Task: estimate the Stillinger-Weber (force field) result for Zn5SSe4 (R3m, #160) (biaxially strained by +1% in the (0001) plane).
Answer: strain energy per atom 1.622 meV atom⁻¹ and avg. in-plane stress (+ = tension) 1.165 GPa

Task: estimate the rev-vdW-DF2 result for PbO (Pmn2_1, #31).
Answer: longest center-to-vertex distance in the Pb coordination polyhedron 2.412 angstrom

Task: estimate the Stillinger-Weber (force field) result for a freestanding sheet of W2SeTe3 (uniaxial strain of +3% in the sheet plane, transverse to the shortest primitive vector, no Poisson relaxation).
Answer: minimum optical phonon frequency ω_min at the Γ point (imaginary modes negative) 90.17 cm⁻¹

Q: What does PBE give for Zr2SrBaO6 (Fm-3m, #225) (at 8 GPa)?
A: The electron band mass is 0.49 mₑ.

Task: estimate the PBEsol result for Si3Ge5 (Cm) (+1.5% biaxial strain in the (001) plane, other dimensions held).
Answer: strain energy per atom 5.587 meV atom⁻¹ and avg. in-plane stress (+ = tension) 2.673 GPa

Task: estimate the r2SCAN result for Ga2TeSe (P3m1, #156) (remark: doubtful: it includes the strain energy of another functional's geometry).
Answer: E_form -0.5 eV/atom

Task: estimate the LAK result for AgP2 (P2_1/c, #14) (+3% [001]/[010] shear strain).
Answer: computed minimum vertical band gap 1.099 eV

Task: estimate the PBEsol result for FeLa2SiO6 (P4/mmm, #123).
Answer: magnetic moment per atom 0.3 μB per atom

Task: estimate the PET-OMat-S (machine-learned potential) result for VZr2Sc (Pmm2, #25).
Answer: G_VRH 20.57 GPa, Hill Young's modulus EH 56.06 GPa, νH 0.363, longitudinal wave speed cL in a polycrystal 4.188 km/s, polycrystalline shear wave velocity 1.944 km/s and Debye temperature ΘD from the average sound velocity 235.4 K

Task: estimate the PET-MAD-S 1.6 (machine-learned potential) result for a freestanding sheet of ZrS2 (uniaxial ε = -0.75% along the shortest lattice translation) (remark: without LO-TO splitting).
Answer: highest-frequency Γ mode without LO–TO splitting 340 cm⁻¹

Q: What does RPBE give for InAl3N4 (P3m1)?
A: The hole effective mass (harmonic mean over directions) is 0.703 mₑ.

Task: estimate the PBEsol+U result for Sn2Zn2P3As (C2, #5) (biaxially strained by -1% in the (010) plane).
Answer: hole effective mass (harmonic mean over directions) 0.142 mₑ

Q: What does PBE give for Ca2ZnO3 (Immm) (+3.6% biaxial strain in the (001) plane, other dimensions held)?
A: The ⟨dNN⟩ is 2.314 angstrom, the smallest first-neighbour distance of oxygen is 2.282 angstrom and the longest center-to-vertex distance in the O coordination polyhedron is 2.467 angstrom.

Q: What does rVV10 give for WSnS3Te (P21/m) (remark: without LO-TO splitting)?
A: The highest-frequency Γ mode without LO–TO splitting is 370 cm⁻¹.

Q: What does r2SCAN give for Sn3Si7 (I-4m2, #119)?
A: The DOS within ~0.2 eV of EF is 0.115 states/eV per atom.

Q: What does PBE give for Ni2Pt2GeSi3 (Pm, #6)?
A: The DOS within ~0.2 eV of EF is 0.353 states/eV per atom.

Task: estimate the PET-OMat-S (machine-learned potential) result for EuPbTe2 (R-3m) (+1.6% uniaxial strain along [0001], other dimensions held).
Answer: strain energy per atom 1.504 meV atom⁻¹ and uniaxial stress σ (positive in tension) 0.828 GPa

Task: estimate the rigid-ion Morse (force field) result for TiGeO4 (Pmmm, #47) (uniaxially strained by +2% along [100], zero transverse strain).
Answer: strain energy per atom 5.980 meV atom⁻¹ and uniaxial stress σ (positive in tension) 9.406 GPa

Q: What does MACE-MPA-0 (machine-learned potential) give for Sn2Ag3Ni3 (Pmm2, #25)?
A: The B0 is 99 GPa.

Q: What does GLLB-SC give for GeSi2C3 (P6_3mc, #186) (in the unit cell of SnSi2C3)?
A: The computed minimum vertical band gap is 4.198 eV.

Q: What does LDA give for VBiS4 (P2/m, #10) (under uniaxial strain of -1.5% in the [010] direction) (remark: doubtful: the average over energy may be far from the value at the Fermi level itself, and can even change the other way)?
A: The DOS within ~0.2 eV of EF is 0.362 states/eV per atom.

Task: estimate the LDA result for AlRuTi5C3 (R3m, #160) (under uniaxial strain of +1% in the [0001] direction).
Answer: lattice parameter a 2.989 angstrom, c-axis length 47.16 angstrom, ρ 5.508 g/cm^3, ⟨dNN⟩ 2.210 angstrom, smallest first-neighbour distance of aluminum 2.856 angstrom and longest center-to-vertex distance in the Al coordination polyhedron 2.989 angstrom

Q: What does PBE give for Ag2S (Pn-3m, #224)?
A: The E_form is -0.1 eV/atom.
In experiments on Ag2S (P21/c), the formation enthalpy is -32 kJ/mol, or -0.11 eV/atom (298 K, thermochemical tables).

Q: What does PBE0 give for TiPbO3 (I4/mcm, #140)?
A: The computed minimum vertical band gap is 3.662 eV.